Calculated properties

* Mg2GeSiN4 [Pc], +0.75% uniaxial strain along [001]: GGA-PBE volume per atom 11.5 Å³/atom
* alpha-LiAlO2, -0.5% biaxial strain in the (11-20) plane: GGA-PBEsol volume per atom 8.1 Å³/atom [observed: unstrained LiAlO2 (P41212): volume 10.43 Å³/atom (345 K, diffraction)]
* TaVCN [P3m1], +3% biaxial strain in the (10-10) plane: GGA-PBEsol volume per atom 10.3 Å³/atom
* orthorhombic Ge2SSe [Pmn2_1, no. 31], +1.2% biaxial strain in the (010) plane: rev-vdW-DF2 volume per atom 22.7 Å³/atom
* IrNi3Si4 [Cc], -0.8% uniaxial strain along [001]: GGA-PBEsol volume per atom 12.4 Å³/atom
* orthorhombic Gd3WB6Si [Cmcm, no. 63]: PBE+U volume per atom 13.0 Å³/atom
* trigonal Pb2Bi2Se5 [P-3m1, no. 164], +2% biaxial strain in the (0001) plane: rev-vdW-DF2 volume per atom 29.6 Å³/atom
* hexagonal GaP: r²SCAN volume per atom 20.3 Å³/atom [observed: GaP (F-43m): volume 20.24 Å³/atom (diffraction)]
* KOs2S6 [Fd-3m], at 4 GPa: GGA-PBEsol volume per atom 21.5 Å³/atom
* Zr3Nb2O10 [C2/m]: MACE-MPA-0 (machine-learned potential) volume per atom 11.1 Å³/atom
* monoclinic Ga8Te3Se3S2 [Cm, no. 8]: SevenNet-0+D3(BJ) (machine-learned potential) volume per atom 25.9 Å³/atom
* tetragonal Zn2Cd3Sn3O8 [P4mm, no. 99], at 4 GPa: vdW-DF-cx volume per atom 13.3 Å³/atom
* orthorhombic NbW3S8 [Pmm2, no. 25], +2.4% uniaxial strain along [001]: GFN1-xTB (tight binding) volume per atom 17.2 Å³/atom
* K2NiF4-type Ca2SiO4 [I4/mmm, no. 139], +2% biaxial strain in the (110) plane: MACE-MPA-0 (machine-learned potential) volume per atom 11.3 Å³/atom [observed: unstrained Ca2SiO4 (P21/c): volume 12.33 Å³/atom (diffraction)]
* hexagonal In2GaAlO6 [P-6m2, no. 187]: PBE+D3(BJ) volume per atom 11.5 Å³/atom
* CsLuSn2O6 [Amm2], at 1.5 GPa: GGA-PBEsol volume per atom 13.6 Å³/atom